{"compound": "LiBO2", "space_group": "P21", "method": "HSE", "calculated Eg (direct) [eV]": 7.23, "lab value": "LiBO2 (P21/c): optical gap 7.56 eV (vacuum-UV transmission cutoff)"}
{"compound": "Hf2O7Y2 pyrochlore", "method": "PBE0", "calculated Eg (direct) [eV]": 5.54, "calculated band gap with SOC [eV]": 5.46, "ρ [g/cm³]": 7.53, "E_hull (compound itself excluded from the hull) [meV atom⁻¹]": 38}
{"compound": "BrFSn", "space_group": "P2_1, monoclinic", "method": "r²SCAN", "calculated Eg (direct) [eV]": 3.34}
{"compound": "BN", "space_group": "F-43m", "method": "HSEsol", "calculated Eg (direct) [eV]": 10.65, "ρ [g/cm³]": 3.58, "E_hull (compound itself excluded from the hull) [meV atom⁻¹]": -1280, "lab value": "density 3.45 g/cm³ (zincblende, experimental, not X-ray); BN (hexagonal (layered), P63/mmc): smallest direct gap 6.42 eV (film, 300 K, photocurrent excitation spectroscopy)"}
{"compound": "BaMg2Ga2N4", "space_group": "Cm", "method": "HSE", "calculated Eg (direct) [eV]": 3.19, "ρ [g/cm³]": 5.29, "E_hull (compound itself excluded from the hull) [meV atom⁻¹]": -20}
{"compound": "Ge3Se4Sn", "space_group": "R3m, rhombohedral", "method": "HSE", "calculated Eg (direct) [eV]": 0.55}
{"compound": "Re2S3Se", "space_group": "P-1, triclinic", "method": "HSE", "calculated Eg (direct) [eV]": 1.49}
{"compound": "CdO3Ti", "space_group": "R3c, rhombohedral", "method": "r2SCANh", "calculated Eg (direct) [eV]": 3.95, "calculated band gap with SOC [eV]": 3.94, "ρ [g/cm³]": 6.17, "E_hull (compound itself excluded from the hull) [meV atom⁻¹]": 30, "lab value": "CdO3Ti (orthorhombic, Pnma): density 6.5 g/cm³ (298 K); CdO3Ti (phase not stated): band gap 2.8 eV; CdO3Ti (Pnma): band gap 2.8 eV (powder, diffuse reflectance)"}
{"compound": "As2S3", "space_group": "C2/c, monoclinic", "method": "r2SCAN+rVV10", "calculated Eg (direct) [eV]": 1.91, "lab value": "As2S3 (phase not stated): smallest direct gap 2.8 eV (single crystal, absorption)"}
{"compound": "BiLi2Na", "space_group": "Fm-3m, cubic", "method": "HSE", "calculated Eg (direct) [eV]": 1.13}
{"compound": "beta-As2Te3", "space_group": "R-3m", "method": "HSE06+D3", "calculated Eg (direct) [eV]": 0.77, "calculated band gap with SOC [eV]": 0.37, "ρ [g/cm³]": 6.22, "E_hull (compound itself excluded from the hull) [meV atom⁻¹]": 59, "lab value": "As2Te3 (C2/m): band gap 1.0 eV (298 K); As2Te3 (monoclinic, C2/m): density 6.25 g/cm³"}
{"compound": "O2S", "space_group": "Aea2, orthorhombic", "method": "HSE", "calculated Eg (direct) [eV]": 4.87}
{"compound": "BCuS2", "space_group": "Pca2_1, orthorhombic", "method": "HSE", "calculated Eg (direct) [eV]": 3.10, "lab value": "BCuS2 (I-42d): band gap 3.61 eV (powder, UV-Vis diffuse reflectance)"}
{"compound": "BaTeF6", "space_group": "P212121", "method": "HSE", "calculated Eg (direct) [eV]": 6.23}
{"compound": "O3W", "space_group": "Pcc2, orthorhombic", "method": "HSEsol", "calculated Eg (direct) [eV]": 3.08, "ρ [g/cm³]": 6.36, "E_hull (compound itself excluded from the hull) [meV atom⁻¹]": 32, "lab value": "O3W (P21/c): smallest direct gap 3.5 eV (direct optical gap, photoelectrochemical), density 7.16 g/cm³"}
{"compound": "zincblende GaSb", "method": "HSE", "calculated Eg (direct) [eV]": 0.88, "lab value": "band gap 0.81 eV (zincblende, 4 K)"}
{"compound": "BaBi2Mg4Sn", "space_group": "R-3m, rhombohedral", "method": "PBE0", "calculated Eg (direct) [eV]": 1.43, "ρ [g/cm³]": 5.17, "E_hull (compound itself excluded from the hull) [meV atom⁻¹]": -1}
{"compound": "GdBiFe2O6", "space_group": "Pmn21", "method": "HSE", "calculated Eg (direct) [eV]": 3.24, "calculated band gap with SOC [eV]": 3.04, "lab value": "GdBiFe2O6 (alloy, Pnma): band gap 1.8 eV (UV-vis absorption)"}
{"compound": "Pb4Te2SeS", "space_group": "R-3m", "method": "HSE", "calculated Eg (direct) [eV]": 0.97}
{"compound": "HgCd3Se4", "space_group": "Pmn21", "method": "HSE", "calculated Eg (direct) [eV]": 1.14}
{"compound": "Rb3LiAg2Si3Te9", "space_group": "P213", "method": "HSE", "calculated Eg (direct) [eV]": 2.24}
{"compound": "MgS2Zn", "space_group": "P-4m2, tetragonal", "method": "HSE", "calculated Eg (direct) [eV]": 3.62, "ρ [g/cm³]": 3.00, "E_hull (compound itself excluded from the hull) [meV atom⁻¹]": 17}
{"compound": "O7P2Zn2", "space_group": "P1, triclinic", "method": "HSE", "calculated Eg (direct) [eV]": 6.35, "ρ [g/cm³]": 3.15, "E_hull (compound itself excluded from the hull) [meV atom⁻¹]": 31, "lab value": "O7P2Zn2 (α, C2/c): density 4.1 g/cm³ (directly measured density)"}
{"compound": "BeMgO2", "space_group": "I-42d, tetragonal", "method": "HSE", "calculated Eg (direct) [eV]": 6.51}
{"compound": "AcN", "space_group": "P6_3mc, hexagonal", "method": "HSE", "calculated Eg (direct) [eV]": 1.56, "calculated band gap with SOC [eV]": 0.84}
{"compound": "Be2Nb2O7", "space_group": "C2/c", "method": "HSE", "calculated Eg (direct) [eV]": 3.31, "calculated band gap with SOC [eV]": 3.17, "ρ [g/cm³]": 4.78, "E_hull (compound itself excluded from the hull) [meV atom⁻¹]": 148}
{"compound": "LaO19Ta7", "space_group": "Amm2, orthorhombic", "method": "HSE", "calculated Eg (direct) [eV]": 4.60}
{"compound": "Rb6Sn6Tl6Zn", "space_group": "R-3, rhombohedral", "method": "HSE", "calculated Eg (direct) [eV]": 0.65, "calculated band gap with SOC [eV]": 0.70}
{"compound": "Bi2Ta3Te5", "space_group": "I-43m, cubic", "method": "HSE", "calculated Eg (direct) [eV]": 1.26}
{"compound": "AsGe5HgSbSi2", "space_group": "P3m1, trigonal", "method": "HSE", "calculated Eg (direct) [eV]": 0.40}
{"compound": "CuTe4YZn2", "space_group": "R3m, rhombohedral", "method": "r2SCAN+rVV10", "calculated Eg (direct) [eV]": 1.31}
{"compound": "CdMgO6Sn2", "space_group": "R3, rhombohedral", "method": "HSE", "calculated Eg (direct) [eV]": 3.63, "ρ [g/cm³]": 6.48, "E_hull (compound itself excluded from the hull) [meV atom⁻¹]": 27}